Sr2Si5N8 (Cc, No. 9) by an estimate of Ce³⁺'s light (PBEsol ΔSCF and a learned potential's force constants) => estimated ΔE_Stokes(Ce³⁺) 0.34 eV, estimated spectral width of each of the two luminescence bands of trivalent cerium at 300 K 238 meV
Ba2Hf3O8 (C2/m, No. 12) by an estimate of Ce³⁺'s light (r²SCAN+U ΔSCF and a learned potential's force constants) => estimated ΔE_Stokes(Ce³⁺) 0.37 eV, estimated spectral width of each of the two luminescence bands of trivalent cerium at 300 K 245 meV
holmium pyrogermanate pyrochlore by DFT (r2SCAN) => formation energy per atom -2.9 eV/atom
ordered SrTe0.5Se0.5 (R-3m, No. 166) by DFT (r2SCAN) => shear modulus 26 GPa, Young's modulus E 63 GPa
B2 NiGa (Pm-3m), (211) surface, no spin by DFT (r2SCAN) => E_surf 1.4 J m⁻²
Ca2CdS3 (P-3m1, No. 164) by r²SCAN+rVV10 => net spin moment 0.0 μB per atom
Na5Li(C2O4)3 (P1, No. 1) by hybrid DFT (HSE06) => theoretical band-gap energy 5.0 eV
Ba2Ca2Sn3O10 (Cmce) by r²SCAN+rVV10 => ρ 6.16 g/cm^3, E_hull (compound itself excluded from the hull) 46 meV atom⁻¹, cohesive energy Ec 5.42 eV/atom
AuHf3N2 (P63/mmc, No. 194) by DFT (r2SCAN) => shear modulus 91 GPa, Young's modulus E 238 GPa
SrBON (R3c, No. 161), gap: HSE06, wavelength: 589, thickness: 500 by r²SCAN with independent particles and HSE06's gap, at long wavelengths => n(0) (IPA) 1.86, IPA birefringence Δn(0) in the static limit 0.107
AgGa5Se8 (P-4, No. 81) by r²SCAN+rVV10 => net spin moment 0.0 μB per atom
ordered Cd0.75Zn0.25O (Pmn21, No. 31) by r²SCAN+rVV10 => K0 145 GPa
KNa2Cu2AgP2 (P-3m1, No. 164) by DFT (r2SCAN) => V/N 21 A^3/atom
Ni4Pt5 (C2/m, No. 12), (11-3)-oriented surface by DFT (r2SCAN) (remark: on (11−3), O next to Ni and Pt, H to Pt) => H2O dissociated-state energy with the fragments next to each other (r2SCAN meta-GGA) -0.64 eV
Ti7Al3B20 (Pmmm, No. 47) by DFT (r2SCAN) => K0 245 GPa
Ac6AsS5 (P63/mmc, No. 194) by DFT (r2SCAN) => surface energy of the most stable facet and termination 0.90 J m⁻², WF of the most easily formed facet in its most stable termination 4.93 eV
niobia (C2, No. 5) by DFT (r2SCAN) => ρ 4.46 g/cm^3, E_hull (compound itself excluded from the hull) 8 meV atom⁻¹, cohesive energy Ec 6.75 eV/atom; vs expt.: Nb2O5 (phase not stated): density = 4.47 g/cm³, cohesive energy = 6.85 eV per atom (atomization enthalpy at 298 K, from measured heats, thermochemical cycle)
Gd2FeN3 (Immm, No. 71), (001)-oriented surface by DFT (r2SCAN) => E_surf 1.4 J m⁻²
LiZnGaSi3S3 (P2/m, No. 10) by r²SCAN+rVV10 => V/N 20 A^3/atom
MgZnPN3 (Cc, No. 9) by hybrid DFT (HSE06) => formation energy per atom -0.7 eV/atom
Mn3In3TiSbO12 (P213) by r²SCAN+U => V/N 12 A^3/atom
Ca3As2S6 (P-1, No. 2) by hybrid DFT (HSE06) => theoretical smallest direct gap 2.79 eV
LiSrCdAsS (P-3m1, No. 164), neutral S monovacancy (VS), S-rich regime by r²SCAN+rVV10 => formation energy 5.2 eV
Cu4SiTe4 (Pnma, No. 62) by DFT (r2SCAN) => net spin moment 0.0 μB per atom